DFT results

At the PET-OMAD-S (machine-learned potential) level, Mo4TaTi (space group P2/m, #10) (-0.75% biaxial strain in the (001) plane) shows a V/N of 15.5 Å³/atom. According to MACE-MPA-0+D3(BJ) (machine-learned potential), Al2LuScO6 (space group P-3m1, #164) (at 5 GPa) has a V/N of 10.5 Å³/atom. Experiment gives Er2Si2O7 (P21/c) a volume of 12.69 Å³/atom (diffraction). According to CHGNet 0.3.0 (machine-learned potential), thortveitite-type Er2Si2O7 has a V/N of 13.1 Å³/atom. At the PBE level, Cd2AsF (space group P-6m2, #187) shows a V/N of 23.7 Å³/atom. At the PET-OMat-S (machine-learned potential) level, Al4PN2Sb (space group Pmm2, #25) shows a V/N of 16.5 Å³/atom. At the PBEsol level, WNb6C2N5 (space group P3m1, #156) (+1.5% biaxial strain in the (0001) plane) shows a V/N of 11.0 Å³/atom. Experiment gives AlCuO2 (R-3m) a volume of 10.04 Å³/atom (diffraction). According to rVV10+U, 3R-AlCuO2 has a V/N of 10.3 Å³/atom. According to PBE, PbCdCu2Te4 (space group I-42m, #121) has a V/N of 32.1 Å³/atom.